First-principles data

Q: What does DFT-r2SCAN give for Hf₃SnO₈ (space group #2)?
A: The calculated energy gap is 4.58 eV.

Task: estimate the DFT-PBE result for strontium tin oxide (space group #63).
Answer: total energy with respect to the Imma structure 45.43 meV atom⁻¹

Q: What does DFT-PBE give for rhombohedral barium metatitanate (+1% uniaxial strain along [0001])?
A: The lattice constant a is 5.744 Å, the unit-cell edge length c is 7.168 Å, the density ρ is 5.672 g cm⁻³, the mean nearest-neighbour distance is 2.056 Å, the distance from oxygen to the closest atom in its first coordination shell is 1.867 Å and the longest center-to-vertex distance in the O coordination polyhedron is 1.867 Å.
Measurements on unstrained BaTiO3 (R3m) find a = 5.654, c = 6.953 Å (diffraction). Measurements on unstrained BaTiO3 (perovskite, P4mm) find a density of 6 g/cm³ (approximate).

Q: What does PET-MAD-S 1.6 (machine-learned potential) give for CoCuSi4 (space group R-3m) (+3% biaxial strain in the (0001) plane)?
A: The ΔE vs. the undeformed cell is 16.39 meV atom⁻¹ and the avg. in-plane stress (+ = tension) is 6.936 GPa.

Q: What does PET-OMat-S (machine-learned potential) give for Co3NiGeSi3 (space group R3)?
A: The VRH shear modulus G is 89.70 GPa, the E_VRH is 232.6 GPa, the elastic stiffness constant C11 is 320.0 GPa, the elastic stiffness constant C12 is 128.7 GPa, the elastic stiffness constant C13 is 126.5 GPa and the elastic stiffness constant C33 is 311.0 GPa.

Q: What does LAK give for ZnAuAg2 (space group Pmm2)?
A: The electronic DOS in a window of about ±0.2 eV centered on the Fermi energy is 0.252 states/eV per atom.

Q: What does revPBE give for ordered Ga₀.₈₇₅Al₀.₁₂₅P (space group #156) (-2% biaxial strain in the (0001) plane)?
A: The electron effective mass is 0.32 mₑ.

Task: estimate the TPSS result for Co2HfSi2 (space group I4/mmm).
Answer: electronic DOS in a window of about ±0.2 eV centered on the Fermi energy 0.467 states/eV per atom

Task: estimate the DFT-PBEsol result for PtPd₂NiSi₄ (space group #6) (+3% biaxial strain in the (001) plane).
Answer: longest center-to-vertex distance in the Ni coordination polyhedron 2.549 Å and strain along the (001) plane normal -2.906 %

Task: estimate the DFT (LDA) result for HfZr₂N₃ (space group #11).
Answer: electronic DOS in a window of about ±0.4 eV centered on the Fermi energy 0.321 states/eV per atom

Q: What does PBE0@PBE give for Mg₆S₄TeSe (space group #143) (-3.6% biaxial strain in the (0001) plane)?
A: The calculated minimum vertical band gap is 4.177 eV.

Task: estimate the DFT-r2SCAN result for CsRbSr2Cl6 (space group Amm2) (-1% biaxial strain in the (001) plane).
Answer: ΔE vs. the undeformed cell 0.669 meV atom⁻¹ and avg. in-plane stress (+ = tension) -0.276 GPa

Q: What does EAM (force field) give for D022 TaAl3 (space group I4/mmm) (remark: without LO-TO splitting)?
A: The highest phonon wavenumber at q = 0 (without LO–TO splitting) is 277 cm-1.

Q: What does rSCAN give for Ta2Mo2S5Se3 (space group Pm) (remark: doubtful: it includes the strain energy of another functional's geometry)?
A: The formation enthalpy is -0.97 eV atom⁻¹.

Task: estimate the LAK result for Hf₂MoN₃ (space group #164).
Answer: electronic DOS in a window of about ±0.2 eV centered on the Fermi energy 0.428 states/eV per atom

Task: estimate the PET-OMat-S (machine-learned potential) result for K2TaNbO6 (space group P4/mmm) (+3% uniaxial strain along [100]) (remark: without LO-TO splitting).
Answer: highest phonon wavenumber at q = 0 (without LO–TO splitting) 798 cm-1

Task: estimate the DFT-PBE result for BiGaO₃ (space group #12) (-0.8% uniaxial strain along [001]).
Answer: calculated energy gap 1.65 eV

Task: estimate the MACE-MPA-0 (machine-learned potential) result for Ga2Al2AsSb3 (space group Pm).
Answer: VRH shear modulus G 26.76 GPa, E_VRH 68.67 GPa, polycrystalline Poisson's ratio ν (Hill average) 0.283, empirical Vickers hardness estimate 4.041 GPa, vL (polycrystal) 4.348 km/s and S-wave velocity of the polycrystalline material 2.392 km/s

Q: What does DFT-r2SCAN give for ZnCdHgSe3 (space group P3m1)?
A: The compression modulus is 54 GPa.

Q: What does DFT (LDA) give for YNi₂Si₂ (space group #139) (+1.6% uniaxial strain along [100], other dimensions held)?
A: The electronic DOS in a window of about ±0.2 eV centered on the Fermi energy is 0.606 states/eV per atom.

Task: estimate the PBE+U result for Mg₂YVO₆ (space group #63).
Answer: lattice constant a 7.982 Å, cell length b 12.35 Å and unit-cell edge length c 5.528 Å

Task: estimate the MACE-MPA-0 (machine-learned potential) result for Hf4ZrO10 (space group C2/m).
Answer: average volume per atom 11.0 Å^3/atom

Q: What does DFT-PBEsol give for W₄N₃ (space group #139) (on the lattice of Nb4N3)?
A: The electronic DOS in a window of about ±0.2 eV centered on the Fermi energy is 0.850 states/eV per atom.

Task: estimate the GW (G₀W₀@PBE) result for ordered In₀.₂₅Al₀.₅Ga₀.₂₅P₀.₂₅As₀.₇₅ (space group #6).
Answer: calculated minimum vertical band gap 1.849 eV

Q: What does RPBE give for Fe₃CoPt₃Ni₅ (space group #25)?
A: The net magnetic moment μ is 1.28 μB per atom.

Q: What does HSEsol give for a two-dimensional crystal of Ga₂SeTe₂?
A: The calculated energy gap is 0.00 eV.

Task: estimate the PET-OMat-S (machine-learned potential) result for MnCu₇Sb₄ (space group #38) (-2% uniaxial strain along [001]).
Answer: average volume per atom 16.6 Å^3/atom

Q: What does DFT-PBEsol give for TiCo₂ (space group #194)?
A: The net magnetic moment μ is 0.31 μB per atom.

Q: What does SevenNet-0 (machine-learned potential) give for ordered Al₀.₁₂₅Sc₀.₇₅In₀.₁₂₅N (space group #12)?
A: The VRH shear modulus G is 112.0 GPa, the E_VRH is 284.1 GPa, the polycrystalline Poisson's ratio ν (Hill average) is 0.269, the vL (polycrystal) is 8.584 km/s, the S-wave velocity of the polycrystalline material is 4.828 km/s and the θD^el is 712.5 K.

Task: estimate the DFT-PBEsol result for VWO₅ (space group #31) (-2.4% biaxial strain in the (001) plane).
Answer: average volume per atom 12.3 Å^3/atom

Task: estimate the PET-MAD-S 1.6 (machine-learned potential) result for LiAg2Al (space group Pm-3m).
Answer: formation enthalpy -0.17 eV atom⁻¹

Task: estimate the DFT-PBEsol result for TiWO₅ (space group #6) (-1.2% uniaxial strain along [001]).
Answer: ΔE vs. the undeformed cell 1.070 meV atom⁻¹ and uniaxial stress (+ tensile, − compressive) -2.137 GPa